DFT results

RPBE gives cadmium hafnium tin oxide (Cd$_2$HfSnO$_6$) (space group I4/m) (remark: doubtful: it includes the strain energy of another functional's geometry) a formation energy of -1.68 eV per atom.
PET-OMat-S (machine-learned potential) gives RhCu (space group R-3m) a formation energy of 0.07 eV per atom.
PBE predicts that Lu2InGaO6 (space group P-6m2) (remark: doubtful: it includes the strain energy of another functional's geometry) has a formation energy of -2.53 eV per atom.
PBE predicts that GaAl2P3 (space group Cmc21) (Cmc21 order with 33% unlike pairs) has a formation energy of -0.55 eV per atom.
r²SCAN predicts that Zr$_3$CN$_2$ (space group C2/m) (ordering with C2/m symmetry, 44% of pairs unlike) (remark: doubtful: it includes the strain energy of another functional's geometry) has a formation energy of -1.73 eV per atom.
PBE gives ordered Ta$_{0.5}$Nb$_{0.5}$N (space group Imm2) (remark: doubtful: it includes the strain energy of another functional's geometry) a formation energy of -1.12 eV per atom.
PBEsol predicts that NaSbS$_3$ (space group R3c) has a formation energy of -0.33 eV per atom.
PBE+D3(BJ) gives wurtzite InP a formation energy of -0.20 eV per atom. In experiments on InP (F-43m), the formation enthalpy is -75 kJ/mol (298 K, thermochemical tables).
PBEsol gives titanium niobium silicide (TiNbSi$_4$) (space group F222) a formation energy of -0.67 eV per atom.
PET-OMat-S (machine-learned potential) predicts that MgGe$_2$SnTe$_5$ (space group P3m1) (remark: doubtful: it includes the strain energy of another functional's geometry) has a formation energy of -0.23 eV per atom.
PBE predicts that KSr2AsCl2 (space group P-6m2) has a formation energy of -1.70 eV per atom.
LDA predicts that ordered Hf$_{0.25}$Zr$_{0.75}$O$_2$ (space group C222) has a formation energy of -3.84 eV per atom.
AM05 predicts that tungsten molybdenum silicide (W$_2$MoSi$_6$) (space group C222) has a formation energy of -0.51 eV per atom.
PBE+D3+SOC predicts that a sheet of Bi2Te3 (remark: doubtful: it includes the strain energy of another functional's geometry) has a formation energy of -0.11 eV per atom.
PBE predicts that NbMo2 (space group I4/mmm) has a formation energy of -0.11 eV per atom.
SevenNet-l3i5 (machine-learned potential) gives Al$_4$O$_4$TeSe (space group Cmmm) a formation energy of -1.81 eV per atom.